Simulation summary

* Cd4SSe3 (P-4m2): DSH calculated smallest direct gap 2.072 eV
* LaAlO3 (lanthanum aluminum oxide) (Imma): AM05 calculated smallest direct gap 3.811 eV; vs lab value: LaAlO3 (rhombohedral perovskite, R-3c): band gap = 5.5 eV (single crystal, 300 K, VUV optical absorption)